First-principles data

formula  symmetry  case  theory  remark  cell volume per atom [A^3/atom]  expt.
rock-salt YTe  Fm-3m, No. 225  -  DFT-PBE  -  29.3  volume = 28.30 Å³/atom (diffraction)
SbNbS4  P-6m2  +2% biaxial strain in the (0001) plane  PBE+D3(BJ)  -  20.7  -
SiGe  P3m1  +3.6% uniaxial strain along [11-20]  Tersoff (force field)  -  21.7  -
Ge2STe  Pm  -0.8% biaxial strain in the (100) plane  DFT-PBE  -  25.9  -
VInBa<sub>2</sub>O<sub>6</sub>  P4/mmm, No. 123  -  DFT-PBEsol  -  13.4  -
ordered Sn<sub>0.125</sub>Si<sub>0.375</sub>Ge<sub>0.5</sub>  R3m, No. 160  (0001) biaxial strain, ε = -1.5%  DFT-PBE  -  23.2  -
hexagonal La<sub>2</sub>O<sub>3</sub>  P-3m1, No. 164  (0001) biaxial strain, ε = +0.75%  DFT-PBEsol  -  16.0  unstrained La2O3 (Ia-3): volume = 18.62 Å³/atom (diffraction)
PtCuSn2  P-3m1  -  WC  -  19.6  -
orthorhombic LaScO3  Pnma  +2% biaxial strain in the (001) plane  DFT-PBEsol  -  13.4  unstrained LaScO3 (Pnma): volume = 13.31 Å³/atom (diffraction)
TiHfCSi  R3m, No. 160  (0001) biaxial strain, ε = +3%  DFT-PBE  -  14.9  -
AlScLa<sub>2</sub>O<sub>6</sub>  C2/m, No. 12  -  DFT-PBEsol  -  11.9  -
ordered Na<sub>0.5</sub>Li<sub>0.5</sub>Mn<sub>2</sub>S<sub>4</sub>  F-43m, No. 216  P = 5 GPa  MACE-MPA-0 (machine-learned potential)  -  17.1  -
Ti<sub>2</sub>PbBaO<sub>6</sub>  P4mm, No. 99  -  PW91  doubtful: it relaxed to a cell whose proportions differ from the given one's by over 8%  13.2  -
AlScO<sub>3</sub>  R3c, No. 161  (0001) biaxial strain, ε = -1.5%  rigid-ion Morse (force field)  -  9.9  unstrained AlScO3 (Pnma): volume = 9.30 Å³/atom (293 K, diffraction)
ordered Hg<sub>0.8</sub>Zn<sub>0.2</sub>Se  R3m, No. 160  -  PET-MAD-S 1.6 (machine-learned potential)  -  28.3  -
KBiF6  P42/mcm  at 4 GPa  WC  -  15.7  KBiF6 (P-4c2) at ambient pressure: volume = 17.33 Å³/atom (diffraction)